Compound & Symmetry & expt. & Functional & Formation enthalpy [eV per atom] \\
\hline
monoclinic Cu$_2$GeS$_3$ & - & formation enthalpy = -213.7 kJ/mol (298 K, EMF) & r²SCANh & -0.45 \\
lanthanum copper manganese sulfide La$_4$Cu$_6$MnS$_{10}$ & P$\bar{1}$, No. 2 & - & r²SCAN0 & -1.60 \\
claudetite (As$_2$O$_3$) & P2$_1$/c, No. 14 & formation enthalpy = -654.8 kJ/mol (monoclinic (claudetite), 298 K) & MS2 & -1.29 \\
tetragonal Na3PS4 & P-421c & - & BLYP & -0.93 \\
bütschliite K$_2$Ca(CO$_3$)$_2$ & - & - & rev-vdW-DF2 & -2.15 \\
rutile ZnF$_2$ & - & formation enthalpy = -764.4 kJ/mol, or -2.641 eV/atom (298 K, fluorine bomb calorimetry) & B3LYP & -2.60 \\
TlInP$_2$Se$_6$ & P$\bar{1}$, No. 2 & - & SCAN & -0.34 \\
C15 CsBi$_2$ & - & - & SCAN & -0.40 \\
YAu3 & Pmmn & - & SCAN & -0.86 \\
CsCl-type FeAl & - & formation enthalpy = -50 kJ/mol, or -0.26 eV/atom (B2) & DFT (LDA) & -0.34 \\
zircon-type ScPO4 & I41/amd & - & DFT-PBEsol & -3.00 \\
cobalt iron silicide Co$_2$FeSi & Fm$\bar{3}$m, No. 225 & formation enthalpy = -154 kJ/mol, or -0.398 eV/atom (powder, 298 K, high-temperature direct synthesis calorimetry) & MS2 & -0.37 \\
L21 Ni$_2$VGa & - & - & optB88-vdW & -0.27 \\
cubic BaZrO$_3$ & - & formation enthalpy = -1780 kJ/mol, or -3.689 eV/atom (298 K, Barin's thermochemical tables) & DFT-r2SCAN & -3.58 \\
B2 ZrCo & - & formation enthalpy = -71.6 kJ/mol (298 K, direct synthesis calorimetry) & DFT (LDA) & -0.32 \\
langasite-type Ca$_3$Ga$_3$TaSi$_2$O$_{14}$ & - & - & rVV10 & -2.80 \\